Simulation summary

Within GGA-PBE, LiCoF4 (space group P2_1/c, no. 14) (+1% uniaxial strain along [100]) (remark: not the ground state) is found to have a lattice constant a of 5.560 Å, a b lattice parameter of 4.755 Å, a unit cell dimension c of 5.633 Å, a density of 3.487 g cm⁻³, a mean NN distance of 1.926 Å and a distance from lithium to the closest atom in its first coordination shell of 2.018 Å. Experiment gives LiCoF4 (P21/c) a = 5.447, c = 5.54 Å (Guinier X-ray powder diffraction, on the paper's own axes).
Within GGA-PBE, CuPt-ordered GaAlAs2 (+3% uniaxial strain along [0001]) is found to have a lattice constant a of 4.047 Å, a unit cell dimension c of 20.51 Å, a density of 4.221 g cm⁻³, a mean NN distance of 2.497 Å, a distance from arsenic to the closest atom in its first coordination shell of 2.492 Å and a largest As–ligand distance in the first coordination shell of 2.545 Å.